Computed values

TlCu2InSe4 (I-4); r²SCAN+rVV10; net spin moment 0.0 μ_B/atom
NaLiTiO$_3$ (C2/c); hybrid DFT (HSE06); formation energy per atom -2.5 eV/atom
Y$_6$Pd$_2$Sn (Immm); DFT (r2SCAN); net spin moment 0.0 μ_B/atom
KTl2CuO2 (Pnnm); r²SCAN+rVV10; ρ$_{calc}$ 6.87 g/cm3; energy above the convex hull of competing phases 39 meV/atom; energy of cohesion 3.43 eV/atom
MgIr5Be2B2 (Cmmm); DFT (PBEsol); net spin moment 0.0 μ_B/atom
BaCu2O2 (P-3m1); DFT (r2SCAN); average volume per atom 23 Å³ per atom [lab value: BaCu2O2 (I41/amd): volume = 16.48 Å³/atom (diffraction)]
As (P6/mmm); DFT (PBE); average volume per atom 20 Å³ per atom [lab value: As (R-3m): volume = 21.52 Å³/atom (299 K, diffraction)]
TiNb$_3$Re$_4$C$_2$ (P4mm); DFT (r2SCAN); average volume per atom 14 Å³ per atom
Li$_2$Mn$_3$O(BO$_3$)$_2$ (Cc); DFT (r2SCAN); formation energy per atom -2.2 eV/atom
TlAsO$_3$ (R$\bar{3}$), non-spin-polarized; DFT (r2SCAN); calculated minimum direct band gap 3.21 eV
Ti$_2$Ta (P$\bar{3}$m1); DFT (PBE); modulus of elasticity in shear 34 GPa; elastic modulus 93 GPa
SrCoIn$_4$Sn (P4/mmm), non-spin-polarized; DFT (r2SCAN); bulk modulus B 58 GPa
KBiHf$_2$O$_6$ (R3); DFT (PBE); average volume per atom 14 Å³ per atom
KCuTe (P6$_3$/mmc); DFT (r2SCAN); ρ$_{calc}$ 4.45 g/cm3; energy above the convex hull of competing phases -4 meV/atom; energy of cohesion 3.04 eV/atom
B$_2$CN$_2$ (Pm); r²SCAN+rVV10; net spin moment 0.0 μ_B/atom
TlAl2SbO6 (C2/m); r²SCAN+rVV10; modulus of elasticity in shear 35.3 GPa; elastic modulus 91.8 GPa